Simulation summary

formula & space group & case & functional & mean atomic volume [Å^3/atom] & measured \\
\hline
orthorhombic Ir$_4$AgCu intermetallic & Amm2 & -2.4% uniaxial strain parallel to [010] & DFT (PBEsol) & 13.9 & - \\
rhombohedral tungsten carbide W$_4$C$_3$ & R$\bar{3}$m & - & r2SCAN+SOC & 11.3 & - \\
RhCu & P3m1 & at 2 GPa & MACE-MPA-0 (machine-learned potential) & 13.2 & - \\
Ti2Rh & I4/mmm & - & BEEF-vdW & 15.5 & - \\
Ag5F4I & I4/m & +1.5% biaxial strain in the (001) plane & r2SCAN meta-GGA & 17.5 & - \\
tetragonal strontium lead tin oxide SrPbSn$_2$O$_6$ & I$\bar{4}$2m & - & r2SCAN meta-GGA & 13.4 & - \\
rhombohedral vanadium(III) sulfide & R$\bar{3}$c & - & r2SCAN meta-GGA & 15.6 & - \\
Te & Pm-3m & at 1.5 GPa & rSCAN & 31.5 & Te (P3121) at ambient pressure: volume = 33.94 Å³/atom (diffraction) \\